Computed values

PBEsol gives Pt3S3TeSe2 (Cm) (-0.8% biaxial strain in the (001) plane) a longest S–neighbour distance in the first coordination sphere of 2.438 angstrom and an ε⊥ (normal to the (001) plane) of 0.098 %.

HSE06 gives wurtzite GaP (P63mc) (+1.12% shear strain between [1-100] and [11-20]) a calculated band gap of 2.12 eV. As measured, GaP (P63mc) has a band gap of 2.19 eV (nanostructure, film, 10 K, photoluminescence excitation).

CAM-B3LYP gives 1T-HfS2 (P-3m1) a calculated direct band gap of 5.524 eV.

PBEsol predicts that trigonal C8HfSi3W4 (P3m1) ((0001) biaxial strain, ε = +1.5%) has a volume of 12.4 A^3/atom.

PET-OMat-S (machine-learned potential) gives cubic RuSi (Fm-3m) a volume of 14.6 A^3/atom.

TASK gives C14H8Hg2I4S6 (P-1) a calculated band gap of 2.33 eV.

PBEsol gives tetragonal Lu2N2P (I4/mmm) (remark: doubtful: the cell is unstable against strain in DFT) a stiffness matrix element C11 of 159.8 GPa, a stiffness matrix element C12 of 55.74 GPa, a stiffness matrix element C13 of 36.07 GPa, a stiffness matrix element C33 of 187.2 GPa and a stiffness matrix element C44 of 35.50 GPa.

HSE06 gives Y6NbSe12 (R-3) (-3% biaxial strain in the (0001) plane) a calculated band gap of 0.00 eV.

HSE06 gives a free-standing 2D crystal of Se8Sn3Ti (+0.75% in-plane uniaxial strain perpendicular to the shortest lattice vector) a lattice parameter along the a axis of 3.752 angstrom, a b lattice parameter of 13.22 angstrom, a mean nearest-neighbor separation of 2.646 angstrom, a vertical distance between the top and bottom atoms of 3.155 angstrom, a shortest Ti–neighbor distance in the first coordination shell of 2.586 angstrom and a longest Ti–neighbour distance in the first coordination sphere of 2.609 angstrom.

SevenNet-l3i5 (machine-learned potential) predicts that La2Y2In2O (I4/mmm) has an E_form of -1.20 eV/atom.

HSE12s predicts that cubic BiNp (Fm-3m) has a maximum spin magnetic moment on a single atom of 3.633 μ_B. Measurements on it find an ordered moment of 2.48 μB (for Np, neutron diffraction).

r²SCAN predicts that cubic Co2HfMg (Fm-3m) has a N(E) within ~0.2 eV of EF of 0.218 states/eV per atom, an average vF of 3.476 10⁵ m/s, a Voigt–Reuss–Hill shear modulus of 92.49 GPa, a Hill-averaged Young's modulus of 231.0 GPa, a stiffness matrix element C11 of 275.4 GPa and a stiffness matrix element C12 of 92.04 GPa.